DFT results

InCdRbCl6 [P312, trigonal]; PBEsol0+SOC; computed energy gap: 5.6 eV
SnHfO4 [Cmmm, orthorhombic], (100)-plane biaxial strain: -2.25%; r2SCAN; computed energy gap: 3.3 eV
ZnGe4O9 [C2, monoclinic]; HISS; computed energy gap: 5.3 eV
ordered Ge0.2Si0.8C [Imm2, orthorhombic]; r2SCAN; computed energy gap: 1.7 eV
Na3AuSe2 [R-3c], on the lattice of Na3AuS2; HSE06; computed energy gap: 3.2 eV
AlIrHfBa [F-43m, cubic]; HSE03; computed energy gap: 0.4 eV
ordered GaP0.4As0.4Sb0.2 [R3m, rhombohedral], biaxially strained by +1% in the (10-10) plane, cell otherwise fixed; PBEsol0+SOC; computed energy gap: 0.9 eV
ordered In0.4Al0.6P [R3m, rhombohedral]; HSE06; computed energy gap: 2.0 eV
Sr4SSe3 [Cmmm]; SCAN; computed energy gap: 2.7 eV
ordered GaP0.2As0.6Sb0.2 [R3m, rhombohedral], uniaxial strain ∥ [11-20]: +2.25%; LDA; computed energy gap: 0.0 eV
ordered Mo2Si0.5Ge0.5 [I422, tetragonal]; HSE06; computed energy gap: 0.0 eV
Sc4InN5 [Immm]; PBEsol; computed energy gap: 0.5 eV
MgTe [P-3m1, trigonal]; PBE0; computed energy gap: 3.3 eV [observed: MgTe (F-43m): band gap 3.5 eV (quoted in the Experimental column of Table 1)]
Li3As [Pm-3n, cubic]; M06-HF; computed energy gap: 5.7 eV
InAgCa [I4/mmm, tetragonal], with the lattice vectors of CaMgIn; r²SCAN+SOC; computed energy gap: 0.0 eV
ordered CdS0.6Se0.4 [I-4m2, tetragonal]; HSE06; computed energy gap: 1.8 eV
TaCu3Se3Te [R3m, rhombohedral]; HSE06; computed energy gap: 2.2 eV
ordered Ca0.25Sr0.75S [P4/mmm, tetragonal]; DD-r²SCANH; computed energy gap: 4.3 eV
Na4BaBi2 [R-3m]; B3PW91; computed energy gap: 0.9 eV
alpha-quartz SiO2 [P3121]; GW (G0W0 from PBEsol); computed energy gap: 8.8 eV [observed: band gap 9.0 eV (quartz, approximate)]
VRu2Si [Fm-3m], at 7.5 GPa; LAK (remark: not the ground state); computed energy gap: 0.0 eV
Al4Ir5W [P4/mmm, tetragonal]; HSE12+SOC; computed energy gap: 0.0 eV
Mg2CdZnSe4 [P-4m2]; DSH; computed energy gap: 3.3 eV
Y6AlGaC2 [Fm-3m]; HSE06; computed energy gap: 0.0 eV